Calculated properties

In experiments on TlBiS2 (R-3m), the bulk modulus is 37.6 GPa. At the PBEsol level, TlBiS2 (P63/mmc) shows a bulk modulus B of 47 GPa. According to LDA+U, NaKTaNbO6 (R3) has a theoretical minimum direct band gap of 2.142 eV. At the PBEsol level, Ba₃Au₂ (R-3) (-1% isotropic strain within the (0001) plane) shows an a of 9.848 Å, a cell length c of 19.06 Å, a calculated density of 7.525 g cm⁻³, an average nearest-neighbor distance of 3.292 Å, a shortest Au nearest-neighbour distance of 3.276 Å and a maximum first-shell bond length around gold of 3.635 Å. At the PET-OMat-S (machine-learned potential) level, MnRuPtGa (F-43m) shows a longitudinal wave speed c_L in a polycrystal of 4.859 km/s, a transverse sound velocity v_t of the polycrystalline aggregate of 2.533 km/s and a Debye temperature from elastic wave velocities of 348.5 K. At the PET-MAD-S 1.6 (machine-learned potential) level, Hg4SSe3 (P3m1) shows a bulk modulus B of 48 GPa. When SiC (P63mc) is measured, a = 3.08 Å (4H, may contain about 1 at% Al, X-ray diffraction) and the density is 3.21 g/cm³ (mixed 4H and 6H, ceramic, sintered with 1.5 wt% C added, about 0.6 wt% O in powder). At the PBE level, 4H-silicon carbide shows an a of 3.093 Å, a cell length c of 10.13 Å, a calculated density of 3.174 g cm⁻³ and an average nearest-neighbor distance of 1.894 Å. In experiments on Mg2Ge (Fm-3m), the band gap is 0.57 eV. At the WC level, cubic magnesium germanide (remark: doubtful: the gap is so narrow that the bands may be crossed or inverted) shows a theoretical bandgap energy of 0.09 eV. According to MACE-MPA-0 (machine-learned potential), ordered Ge₀.₅Sn₂.₅N₄ (Pm) (+3% isotropic strain within the (001) plane) has a V/N of 16.7 A^3/atom.